First-principles data

Formula & Space group & System & Theory & Remark & Result & experiment \\
\hline
BiTiLa2O6 & R3 & - & LDA+U & - & calculated largest E_g near the Fermi energy 1.532 eV; calculated gap between the highest occupied and lowest unoccupied levels 0.361 eV & - \\
GeBi2Te4 & - & two-dimensional crystal, in-plane strain ε_xx = ε_yy = +1% & HSE06 hybrid DFT & - & calculated largest E_g near the Fermi energy 1.273 eV; calculated gap between the highest occupied and lowest unoccupied levels 1.273 eV & - \\
SiGe & P3m1 & Ga substituting for Si (site 3 of 6), 1 in 18 & DFT-LDA & - & calculated largest E_g near the Fermi energy 0.326 eV; calculated gap between the highest occupied and lowest unoccupied levels 0.000 eV & Si0.5Ge0.5 (alloy, amorphous): optical gap = 1.45 eV (film, hydrogenated a-Si,Ge:H, about 50 at.% Ge, glow discharge, Tauc plot) \\
PtK2C2 & P-3m1 & Cu_Pt defect, 1 out of 6 & DFT (PBEsol) & - & calculated largest E_g near the Fermi energy 0.675 eV; calculated gap between the highest occupied and lowest unoccupied levels 0.000 eV & - \\
chalcopyrite MgSiN2 & I-42d & neutral Si vacancy, 32-atom cell & HSE06@PBE & - & calculated largest E_g near the Fermi energy 1.787 eV; calculated gap between the highest occupied and lowest unoccupied levels 1.506 eV; total spin magnetic moment of the cell 4 μB; maximum local spin moment 0.278 μB & undoped MgSiN2 (Pna21): band gap = 5.6 eV (X-ray emission and absorption) \\
Bi2Sb4Se3Te6 & - & two-dimensional crystal & HSE06 hybrid DFT & - & calculated largest E_g near the Fermi energy 1.064 eV; calculated gap between the highest occupied and lowest unoccupied levels 1.064 eV & - \\
Al2Ga3InN6 & P-4m2 & C_N defect (site 3 of 3), 16.7% C substitution & DFT (PBE) & doubtful & calculated largest E_g near the Fermi energy 0.423 eV & - \\
ordered In0.25Al0.75N & Pm & Al_In^{0} defect, simulation box of 32 atoms & DFT (PBEsol) & - & calculated largest E_g near the Fermi energy 2.300 eV; calculated gap between the highest occupied and lowest unoccupied levels 2.300 eV & - \\
ZnMgK2F6 & Fm-3m & Mg_K^{0} defect, simulation box of 30 atoms & revPBE+D3 & doubtful & calculated largest E_g near the Fermi energy 5.099 eV; calculated gap between the highest occupied and lowest unoccupied levels 0.000 eV & - \\
zirconium(IV) selenide & P21/c & Nb_Zr defect, 6.25% Nb substitution & r2SCANh & - & calculated largest E_g near the Fermi energy 1.065 eV; calculated gap between the highest occupied and lowest unoccupied levels 1.065 eV; total spin magnetic moment of the cell 1 μB; maximum local spin moment 0.902 μB & undoped ZrSe2 (phase not stated): band gap = 1.2 eV (single crystal, 298 K, indirect, E perpendicular to c, optical transmission) \\
ordered inverse spinel dizinc titanate & - & Sb_Ti defect, 1 out of 4 & DFT (PBEsol) & doubtful: the moment doesn't fit the electron count, so bands are partly filled on this k-mesh & calculated largest E_g near the Fermi energy 2.211 eV; calculated gap between the highest occupied and lowest unoccupied levels 0.000 eV & undoped Zn2TiO4 (cubic inverse spinel, Fd-3m): optical gap = 3.56 eV (direct Tauc plot, phase assigned within multiphase powder, diffuse reflectance Tauc plot) \\
ordered Mg0.5Zn0.5O & R-3m & Au_Zn defect, -1.5% biaxial strain in the (0001) plane (cubic {111}), 12.5% Au substitution & r2SCAN meta-GGA & doubtful & calculated largest E_g near the Fermi energy 0.785 eV & Mg0.5Zn0.5O (alloy): band gap = 4.5 eV (film) \\
Sc3InN4 & Cmmm & - & DFT-LDA & - & calculated largest E_g near the Fermi energy 0.634 eV; calculated gap between the highest occupied and lowest unoccupied levels 0.634 eV & - \\
AlSc2N3 & C2/m & Al_Sc^{0} defect (site 1 of 2), simulation box of 24 atoms & RPBE & - & calculated largest E_g near the Fermi energy 0.723 eV; calculated gap between the highest occupied and lowest unoccupied levels 0.723 eV & - \\
ordered Ge0.5Si0.5C & Amm2 & Ga_Ge defect (site 3 of 3), 1 out of 8 & r2SCAN meta-GGA & - & calculated largest E_g near the Fermi energy 1.519 eV; calculated gap between the highest occupied and lowest unoccupied levels 0.000 eV & - \\
Ge2Si & P3m1 & Ge_Si^{0} defect (site 1 of 2), simulation box of 24 atoms & r2SCAN meta-GGA & - & calculated largest E_g near the Fermi energy 0.601 eV; calculated gap between the highest occupied and lowest unoccupied levels 0.601 eV & - \\
tin monocarbide & P63mc & - & HSE06+D3(BJ) & - & calculated largest E_g near the Fermi energy 1.692 eV; calculated gap between the highest occupied and lowest unoccupied levels 1.692 eV & - \\
Cd3BeS3Se & R3m & - & r2SCAN meta-GGA & - & calculated largest E_g near the Fermi energy 1.970 eV; calculated gap between the highest occupied and lowest unoccupied levels 1.970 eV & - \\
ordered Sc0.5Al0.5N & R-3m & Sn_Al defect, 1 out of 7 & DFT (PBEsol) & - & calculated largest E_g near the Fermi energy 0.923 eV; calculated gap between the highest occupied and lowest unoccupied levels 0.000 eV & - \\
ordered Ge1.5Si1.5N4 & Imm2 & Ga_Si defect (6-fold site), 1 out of 6 & WC & - & calculated largest E_g near the Fermi energy 1.696 eV; calculated gap between the highest occupied and lowest unoccupied levels 0.000 eV & - \\
alpha-PbO2-type tin(IV) oxide & Pbcn & - & PBE0 & - & calculated largest E_g near the Fermi energy 3.849 eV; calculated gap between the highest occupied and lowest unoccupied levels 3.849 eV & SnO2 (Pbcn): band gap = 3.74 eV (film, optical transmission) \\
ordered Ge0.25Si0.75 & Pmm2 & Ga_Si defect (site 6 of 6), 5.56% Ga substitution & revPBE & - & calculated largest E_g near the Fermi energy 0.366 eV; calculated gap between the highest occupied and lowest unoccupied levels 0.000 eV & - \\
ilmenite potassium metaantimonate & - & Pb_K defect, 1 out of 8 & r2SCAN meta-GGA & - & calculated largest E_g near the Fermi energy 3.258 eV; calculated gap between the highest occupied and lowest unoccupied levels 0.000 eV & - \\
ordered In0.25Ga0.75As & P-43m & Si_As defect, 25% Si substitution & vdW-DF-C09 & - & calculated largest E_g near the Fermi energy 0.241 eV; calculated gap between the highest occupied and lowest unoccupied levels 0.000 eV & In0.25Ga0.75As (alloy, F-43m): band gap = 1.18 eV (film, strained on GaAs, optical measurement) \\
Cd6SSe5 & P3m1 & - & HSE06@PBE & - & calculated largest E_g near the Fermi energy 1.474 eV; calculated gap between the highest occupied and lowest unoccupied levels 1.474 eV & - \\
Al2GaInO6 & Cm & Ga_Al^{0} defect (4-fold site), simulation box of 30 atoms & HSE06@PBE & - & calculated largest E_g near the Fermi energy 4.145 eV; calculated gap between the highest occupied and lowest unoccupied levels 4.145 eV & - \\
CsCu2I3 & Cmcm & Te substituting for I (5-fold site), 1 in 12 & PBE0+D4 & - & calculated largest E_g near the Fermi energy 2.262 eV; calculated gap between the highest occupied and lowest unoccupied levels 1.702 eV; total spin magnetic moment of the cell 1 μB; maximum local spin moment 0.236 μB & - \\
WSSe & - & two-dimensional crystal & r2SCAN meta-GGA & - & calculated largest E_g near the Fermi energy 1.796 eV; calculated gap between the highest occupied and lowest unoccupied levels 1.796 eV & - \\
ordered Sn0.0625Ge0.1875Si0.75 & Cm & P_Si defect (site 1 of 12), 1 out of 36 & GFN1-xTB (tight binding) & - & calculated largest E_g near the Fermi energy 0.272 eV; calculated gap between the highest occupied and lowest unoccupied levels 0.000 eV & - \\
Pb3S2Se & I4/mmm & P_S defect, 1 out of 10 & r2SCAN meta-GGA & - & calculated largest E_g near the Fermi energy 0.581 eV; calculated gap between the highest occupied and lowest unoccupied levels 0.000 eV & - \\
rock-salt PbSe & Fm-3m & neutral O interstitial, 32-atom cell & r2SCAN meta-GGA & - & calculated largest E_g near the Fermi energy 0.647 eV; calculated gap between the highest occupied and lowest unoccupied levels 0.647 eV & undoped PbSe (halite, Fm-3m): band gap = 0.26 eV (298 K) \\
α-cristobalite SiO2 & P41212 & B substituting for Si, 12.5% B & PBE0@PBE & - & calculated largest E_g near the Fermi energy 6.425 eV; calculated gap between the highest occupied and lowest unoccupied levels 1.627 eV; total spin magnetic moment of the cell 1 μB; maximum local spin moment 0.140 μB & undoped SiO2 (α-quartz, P3121): band gap = 8.9 eV \\